Calculations on the (110) surface of KGaS2 [I-42d] with r2SCAN yield an E_vac − E_VBM of 5.6 eV.

With r2SCAN, we obtain for the (0001) surface of Ni5Al4As2 [P-3m1] (no spin) a surface energy of 0.1 J/m^2.

Calculations on the point defect V_Se⁰ in Ba9As2Se6 [#63] with r2SCAN yield a change in total supercell magnetisation on introducing a vacancy of 0.00 μB.

Calculations on AcMgFe7Sc15S32 [#160] with r2SCAN yield a mass density of 3.27 g/cm^3, an energy above the convex hull of competing phases of 55 meV/atom and a cohesive energy per atom of 5.18 eV/atom.

Calculations on Gd4Lu2Al9SiO23N [#5] (site: Gd1) with an estimate of Ce³⁺'s light (PBEsol ΔSCF and a learned potential's force constants) yield an estimated Stokes shift of the Ce³⁺ emission of 0.26 eV and an estimated bandwidth of each component of the Ce³⁺ emission doublet at 300 K of 220 meV.

With r2SCAN, we obtain for Al3BC [#160] a net spin moment of 0.0 μB/atom.

With r2SCAN, we obtain for an YBiO(102) slab [#129] a surface energy of 0.4 J/m^2.

With r2SCAN, we obtain for Mn2Fe2BAs2 [#87] a mass density of 7.19 g/cm^3, an energy above the convex hull of competing phases of 138 meV/atom, a cohesive energy per atom of 4.18 eV/atom and a density of states at the Fermi energy of 0.35 per eV per atom.

With r2SCAN+rVV10, harmonic, we obtain for CaSnAs [P4/nmm] a lowest zone-centre optical mode frequency calculated with r2SCAN (negative if imaginary) of 39 cm-1, a frequency of the top phonon branch at Γ at the r2SCAN level, ignoring LO-TO splitting of 241 cm-1, a r2SCAN minimum phonon frequency ω_min over cell-doubling modes (< 0 if imaginary) of 28 cm-1, a r²SCAN minimum phonon frequency (negative if imaginary, otherwise set to 0) of 0 cm-1, a maximum phonon energy ħω_max (r²SCAN) of 246 cm-1 and a mean vibrational frequency from the r²SCAN functional of 133 cm-1.

Calculations on Na3Ba2AgTe4 [#164] with r2SCAN+rVV10 yield an atomic volume of 35 A^3/atom.

Calculations on MnSn4O4(PO4)5 [#1] with r2SCAN+rVV10 yield a net spin moment of 0.0 μB/atom.

With r2SCAN+rVV10, we obtain for TlHf4Te5 [P-6m2] a calculated energy band gap of 0.0 eV.